According to PBE, CuSbTe2 [R3m] (at 2 GPa) has a calculated bandgap energy of 0.0 eV.
At the r2SCAN+SOC level, orthorhombic O₆Si₂Sn [#21] (under an applied pressure of 2 GPa) shows a volume of 16 Å3/atom.
According to MACE-MPA-0 (machine-learned potential), rhombohedral SrTiNi₂Bi₂ intermetallic [#160] (+1.6% (0001) biaxial strain) has a volume of 24 Å3/atom.
According to PET-MAD-S 1.6 (machine-learned potential), ReO3-type O₃W has a polycrystalline shear modulus in the Voigt-Reuss-Hill approximation of 118.2 GPa, an aggregate Young's modulus Y (VRH) of 301.0 GPa, an elastic modulus C11 of 576.0 GPa, an elastic modulus C12 of 42.86 GPa and an elastic modulus C44 of 63.73 GPa.
According to MACE-MPA-0 (machine-learned potential), rhombohedral gallium aluminum oxide (GaAlO₃) [#148] has a formation enthalpy of -2.6 eV per atom.
At the PET-OMat-S (machine-learned potential) level, TiV2WN4 [Pmm2] shows a wavenumber of the lowest-lying optical phonon at the Brillouin zone centre (negative if imaginary) of 217.9 cm⁻¹.
At the r2SCAN level, tetragonal MnFePt₃Ni₃ intermetallic [#115] (-3% (001) biaxial strain) shows a volume of 13 Å3/atom.
According to optB86b-vdW+U, monoclinic Ge₃O₈Si [#12] has an electron band mass of 0.27 m_0.
At the HSE06@PBE level, monoclinic GeO₅Y₂ [#15] (+1.6% (001) biaxial strain) shows a calculated E_g (direct) of 5.644 eV.
At the PBEsol level, cubic PdAu intermetallic [#221] shows an average DOS within approximately ±0.2 eV of the Fermi level of 0.667 states/eV per atom.
At the PBEsol level, Sn3PtS7Se [R3m] (+1% uniaxial strain along [0001]) shows a mean lateral strain ε_lat of -0.216 %.
According to LDA, monoclinic GeO₃S [#11] (remark: doubtful: it relaxed to a cell whose proportions differ from the given one's by over 8%) has an electron band mass of 1.02 m_0.
At the HSE06 level, Pb2ZrHfO6 [P4mm] (on the lattice of Pb2ZrTiO6) shows a calculated bandgap energy of 3.2 eV.
At the MACE-MPA-0 (machine-learned potential) level, Sc3InN4 [Pm-3m] shows a K_0 of 190 GPa.
At the PBE level, tetragonal GeSi [#119] shows a K_0 of 75 GPa.
At the BKS (force field) level, tetragonal O₂Si [#141] (remark: without LO-TO splitting) shows a highest phonon wavenumber at q = 0 (without LO–TO splitting) of 1014 cm⁻¹. Experimentally, O2Si (rutile (stishovite), P42/mnm) has a highest zone-centre phonon of 967 cm⁻¹ (Raman scattering).
According to r2SCAN, monoclinic Br₃Cl₃Ru₂ [#6] (remark: doubtful) has an average DOS within approximately ±0.4 eV of the Fermi level of 0.551 states/eV per atom.
At the PBE level, orthorhombic magnesium nickel germanide (MgNiGe) [#62] shows a volume of 15 Å3/atom. As measured, it has a volume of 15.25 Å³/atom (293 K, diffraction).
At the PBEsol level, triclinic yttrium scandium aluminum nitride (YSc₂AlN₄) [#1] (ordered, space group P1, 50% unlike pairs) shows an energy relative to the Cm ordering with 54% unlike pairs of 13.35 meV/atom.
According to PBE, hexagonal Li₂Ga intermetallic [#194] (at the lattice parameters of Ti₂Ga) has an average nearest-neighbour interatomic distance of 2.656 Å and a first-shell ⟨d⟩ at the Li site of 2.877 Å.
According to PBE, rhombohedral beryllium gold oxide (BeAu₄O₆) [#166] (at the lattice parameters of BeCu₄O₆) has an average nearest-neighbour interatomic distance of 1.852 Å and a first-shell ⟨d⟩ at the Au site of 2.089 Å.
At the LDA (VWN) level, trigonal SSe₃Sn₂ [#164] (ordered, space group P3̄m1, 12% unlike pairs) (remark: doubtful: it includes the strain energy of another functional's geometry) shows an energy relative to the ordered P3m1 structure of 0.066 meV/atom.
At the PBE+D3(BJ) level, trigonal IMg₂P [#156] shows an electron band mass of 0.20 m_0.
According to PBE, SiZrO4 [I-4m2] (-3.6% biaxial strain in the (001) plane) (remark: without LO-TO splitting) has a highest phonon wavenumber at q = 0 (without LO–TO splitting) of 824 cm⁻¹. Measurements on unstrained SiZrO4 (zircon, tetragonal, I41/amd) find a highest zone-centre phonon of 1008 cm⁻¹ (Raman spectroscopy).
According to MEAM (force field), tetragonal Fe₄Co₃Ni intermetallic [#123] (+2.25% shear, axes [100] and [001]) has a total energy per atom referenced to zero strain of 2.662 meV/atom and a σ_shear of 3.261 GPa.
At the PBEsol level, monoclinic potassium magnesium hafnium oxide (K₂MgHfO₄) [#12] (-2% axial strain in the [001] direction) shows a longest K–X distance (X = first-shell neighbor) of 2.687 Å and a mean lateral strain ε_lat of 0.432 %.
According to r2SCAN, cubic Li₃S₄Sb [#217] has an electron band mass of 1.22 m_0.
According to LDA, trigonal C₂HfN₂Nb₂Ti [#156] (+2% axial strain in the [112̄0] direction) has a volume of 11 Å3/atom.
According to PET-OMat-S (machine-learned potential), orthorhombic PtAuCu₂Zn₄ intermetallic [#47] has a volume of 14 Å3/atom.
According to PBEsol, NbTeF2 [P4/mmm] has a Debye temperature (elastic) of 327.0 K.
According to r2SCAN, La₂O₇Ti₂ pyrochlore has an electron band mass of 0.94 m_0.
According to PBEsol, trigonal potassium silver bromide (KAgBr₂) [#164] has a hole effective mass m_h* harmonically averaged over directions of 1.003 m_0.